Simulation summary

Q: What does r²SCAN give for MgHg3S4 (space group P3m1) (+6.75% shear strain between [1-100] and [0001])?
A: The lowest optical phonon at the zone centre (negative if imaginary) is 19.83 cm⁻¹.

Task: estimate the AM05 result for Hg2Mg2S3Se (space group Pmm2).
Answer: computed band gap 0.89 eV

Task: estimate the optB88-vdW result for Ca2NiN2 (space group I4/mmm).
Answer: largest spin moment on one atom 0.888 μB

Task: estimate the vdW-DF-C09 result for CO (carbon monoxide) (space group P213).
Answer: volume 17.3 Å³ per atom

Task: estimate the r²SCAN result for wurtzite-kesterite Ag2ZnSiS4 (+3% biaxial strain in the (010) plane).
Answer: static dielectric constant 9.6

Task: estimate the r²SCAN result for SrGeP2O8 (space group C2/m).
Answer: volume 12.2 Å³ per atom
When SrGeP2O8 (C2/c) is measured, the volume is 12.17 Å³/atom (293 K, diffraction).

Q: What does MS1 give for Mg2CdZn3O6 (space group P3m1) (-0.8% biaxial strain in the (10-10) plane)?
A: The computed smallest direct gap is 1.683 eV.

Task: estimate the HSE result for Ti2CuAl3 (space group R-3m).
Answer: elastic constant C13 60.72 GPa, elastic constant C33 264.8 GPa, elastic constant C44 80.90 GPa, largest spin moment on one atom 0.861 μB, Poisson's ratio (Hill average) 0.213 and longitudinal speed of sound in a polycrystal 7.429 km/s

Q: What does GGA-PBEsol give for Mg5Se4Te (space group R3m)?
A: The volume is 27.5 Å³ per atom.

Task: estimate the SCAN+rVV10 result for KHClI (space group Pm) (at 2 GPa).
Answer: volume 26.6 Å³ per atom

Task: estimate the GFN1-xTB (tight binding) result for InGa3P2As2 (space group R3m) (+1.12% shear strain between [0001] and [1-100]).
Answer: lowest optical phonon at the zone centre (negative if imaginary) 32.70 cm⁻¹

Q: What does r2SCAN+D3(BJ)-ATM give for BaSrBi2S5 (space group Cm) (remark: doubtful: it includes the strain energy of another functional's geometry)?
A: The energy of mixing from Ba2Bi2S5 and Sr2Bi2S5 in the C2/m structure is 3.524 meV/atom.

Task: estimate the r²SCAN result for MgZnO2 (space group C222).
Answer: density 4.279 g/cm³, mean distance to the nearest neighbour 1.968 Å, lattice constant a 4.527 Å, lattice constant b 13.74 Å, lattice constant c 4.554 Å and mean distance from the Mg site to its 4 nearest neighbours 1.964 Å

Task: estimate the MVS result for AlB4N5 (space group I-4m2).
Answer: hole mass (harmonic mean over directions) 0.937 m_e

Task: estimate the HSE result for rutile tin dioxide (space group P42/mnm) (-4.5% uniaxial strain along [110]).
Answer: computed band gap 3.06 eV
Experiment gives unstrained SnO2 (rutile, P42/mnm) a band gap of 3.5 eV.

Q: What does MS-B86bl give for V4Ni (space group C2/m) (+3% biaxial strain in the (001) plane, other dimensions held)?
A: The density of states within about 0.2 eV of the Fermi level is 1.065 states/eV per atom.

Task: estimate the r2SCAN+rVV10+SOC result for AgCuIn2Se2S2 (space group P1).
Answer: hole mass (harmonic mean over directions) 0.232 m_e and energy of mixing from AgCuIn2Se4 and AgCuIn2S4 in the I-4 structure 1.063 meV/atom

Q: What does GGA-PBEsol give for MoNAs (space group C2/m) (remark: without LO-TO splitting)?
A: The highest zone-center phonon frequency is 544 cm⁻¹.

Q: What does PET-OMat-S (machine-learned potential) give for InGa4Sb2As3 (space group R3m)?
A: The volume is 27.5 Å³ per atom.

Task: estimate the PET-OMat-S (machine-learned potential) result for In3AlSbAs3 (space group R3m).
Answer: bulk modulus 49 GPa

Q: What does r2SCANh give for FrCs3At4 (space group Im-3m)?
A: The volume is 52.9 Å³ per atom.

Q: What does r²SCAN give for HfCu (space group P4/nmm)?
A: The density is 12.05 g/cm³, the mean distance to the nearest neighbour is 2.689 Å, the lattice constant a is 3.257 Å, the lattice constant c is 6.289 Å and the mean distance from the Cu site to its 14 nearest neighbours is 2.917 Å.

Q: What does r2SCAN+D3(BJ) give for Bi4Se4ICl3 (space group Cm)?
A: The volume is 31.4 Å³ per atom.

Q: What does r²SCAN give for Cd5S4Te (space group P3m1) (on the lattice of Hg5S4Te) (remark: without LO-TO splitting)?
A: The highest zone-center phonon frequency is 282 cm⁻¹.